Computed values

crystal & space group & case & functional & remark & result & experiment \\
\hline
CdZn2S3 & P63mc & Mg substituting for Zn (site 2 of 2), 1 in 16 & vdW-DF2 & - & calculated widest DOS gap near the Fermi level E$_{F}$ 1.421 eV; calculated electronic gap between occupied and empty levels 1.421 eV & - \\
RbMg4Sb3 & P4/mmm & neutral Mg vacancy, 32-atom cell & PBEsol+D3(BJ) & - & calculated widest DOS gap near the Fermi level E$_{F}$ 0.560 eV; calculated electronic gap between occupied and empty levels 0.000 eV & - \\
CdZn$_{3}$Te$_{4}$ & R3m, no. 160 & Ga$_\text{Cd}$ center, site fraction 1/4 & HSE & - & calculated widest DOS gap near the Fermi level E$_{F}$ 1.262 eV; calculated electronic gap between occupied and empty levels 0.000 eV & - \\
NiTa2O6 & P42/mnm & Co substituting for Ni, 1 in 4 & HSE & - & calculated widest DOS gap near the Fermi level E$_{F}$ 3.834 eV; calculated electronic gap between occupied and empty levels 3.834 eV; net spin magnetic moment per cell 9 Bohr magnetons; max. atomic spin moment m$_{s}$ 2.700 Bohr magnetons & - \\
AgAlSnSe$_{4}$ & I$\bar{4}$, no. 82 & I$_\text{Se}$ center, site fraction 1/20 & r²SCAN & - & calculated widest DOS gap near the Fermi level E$_{F}$ 0.868 eV; calculated electronic gap between occupied and empty levels 0.325 eV & undoped AgAlSnSe4 (tetragonal): band gap = 1.85 eV \\
Tl$_{3}$TaS$_{3}$Se & R3m, no. 160 & - & HSE & - & calculated widest DOS gap near the Fermi level E$_{F}$ 2.920 eV; calculated electronic gap between occupied and empty levels 2.920 eV & - \\
Zn3AsBr2I & Pm & neutral Zn vacancy (next to 1 As and 3 Br), 28-atom cell & r²SCAN & doubtful: the moment doesn't fit the electron count, so bands are partly filled on this k-mesh & calculated widest DOS gap near the Fermi level E$_{F}$ 1.065 eV; calculated electronic gap between occupied and empty levels 0.000 eV & - \\
CsCuSe$_{4}$ & P2$_{1}$2$_{1}$2$_{1}$, no. 19 & neutral Ar$_\text{i}$ center, 48-atom host supercell & HSEsol & - & calculated widest DOS gap near the Fermi level E$_{F}$ 1.914 eV; calculated electronic gap between occupied and empty levels 1.914 eV & - \\
ZrTiGe$_{2}$O$_{8}$ & Cm, no. 8 & - & LDA & - & calculated widest DOS gap near the Fermi level E$_{F}$ 2.932 eV; calculated electronic gap between occupied and empty levels 2.932 eV & - \\
MgZrF$_{6}$ & Fm$\bar{3}$m, no. 225 & Hf$_\text{Zr}$ center, site fraction 1/4 & GW (G0W0 from r2SCAN) & - & calculated widest DOS gap near the Fermi level E$_{F}$ 11.40 eV; calculated electronic gap between occupied and empty levels 11.40 eV & - \\
YSc$_{2}$AlN$_{4}$ & Cmmm, no. 65 & P$_\text{N}$ center (next to 1 Al, 4 Sc and 1 Y), site fraction 1/16 & DSH & - & calculated widest DOS gap near the Fermi level E$_{F}$ 1.046 eV; calculated electronic gap between occupied and empty levels 1.046 eV & - \\
CdAt$_{3}$ & C2, no. 5 & I$_\text{At}$ center (site 1 of 4), site fraction 1/24 & HISS & - & calculated widest DOS gap near the Fermi level E$_{F}$ 2.616 eV; calculated electronic gap between occupied and empty levels 2.616 eV & - \\
Mg3Cd3S5Se & Pm & - & LDA & - & calculated widest DOS gap near the Fermi level E$_{F}$ 1.325 eV; calculated electronic gap between occupied and empty levels 1.325 eV & - \\
CdZnSi$_{2}$As$_{4}$ & I$\bar{4}$, no. 82 & Au$_\text{Zn}$ center, site fraction 1/8 & r2SCAN0 & - & calculated widest DOS gap near the Fermi level E$_{F}$ 1.242 eV; max. atomic spin moment m$_{s}$ 0.158 Bohr magnetons & - \\
Rb$_{4}$Cl$_{3}$Br & I4/mmm, no. 139 & Te$_\text{Cl}$ center (site 1 of 2), site fraction 1/15 & DD-r2SCANH & doubtful & calculated widest DOS gap near the Fermi level E$_{F}$ 3.700 eV & - \\
chalcopyrite MgSiAs2 & I-42d & Sc substituting for Mg, 1 in 16 & RS-DDH & doubtful: the k-mesh, or the interpolation on it, may be too coarse & calculated widest DOS gap near the Fermi level E$_{F}$ 1.380 eV; max. atomic spin moment m$_{s}$ 0.042 Bohr magnetons & undoped MgSiAs2 (I-42d): band gap = 1.83 eV \\
AgBC$_{4}$N$_{4}$ & P$\bar{4}$3m, no. 215 & P$_\text{N}$ center, site fraction 1/16 & r2SCANh & - & calculated widest DOS gap near the Fermi level E$_{F}$ 4.719 eV; calculated electronic gap between occupied and empty levels 4.719 eV & - \\
MgCd5S4Te2 & P3m1 & - & M06-SX & - & calculated widest DOS gap near the Fermi level E$_{F}$ 0.783 eV; calculated electronic gap between occupied and empty levels 0.783 eV & - \\
Ga$_{3}$Al$_{3}$P$_{2}$As$_{4}$ & Pmm2, no. 25 & Si$_\text{Ga}$ center (next to 3 As and 1 P), site fraction 1/6 & PBEsol+D3(BJ) & - & calculated widest DOS gap near the Fermi level E$_{F}$ 1.109 eV; calculated electronic gap between occupied and empty levels 0.000 eV & - \\
SnPtS$_{3}$Se & Cm, no. 8 & Sb$_\text{Se}$ center (next to 3 Sn), site fraction 1/6 & vdW-DF-cx & - & calculated widest DOS gap near the Fermi level E$_{F}$ 0.404 eV; calculated electronic gap between occupied and empty levels 0.000 eV & - \\
MgZn3S4 & P-43m & Cu substituting for Zn, 1 in 12 & r2SCAN+D3(BJ)+SOC & - & calculated widest DOS gap near the Fermi level E$_{F}$ 2.627 eV; calculated electronic gap between occupied and empty levels 0.000 eV & Zn0.75Mg0.25S (alloy, P63mc): band gap = 3.95 eV (film, 300 K, optical transmission) \\
wurtzite CdSe & - & Ca$_\text{Cd}$ center, site fraction 1/18 & GW (G0W0 from r2SCAN) & - & calculated widest DOS gap near the Fermi level E$_{F}$ 1.491 eV; calculated electronic gap between occupied and empty levels 1.491 eV & undoped CdSe (P63mc): band gap = 1.7 eV (300 K) \\
Al$_{5}$P$_{2}$As$_{2}$Sb & Cm, no. 8 & - & HSE & - & calculated widest DOS gap near the Fermi level E$_{F}$ 1.471 eV; calculated electronic gap between occupied and empty levels 1.471 eV & - \\
Pb3Zr2TiO9 & Cm & Sn substituting for Zr, 1 in 6 & GGA-PBEsol & - & calculated widest DOS gap near the Fermi level E$_{F}$ 2.631 eV; calculated electronic gap between occupied and empty levels 2.631 eV & - \\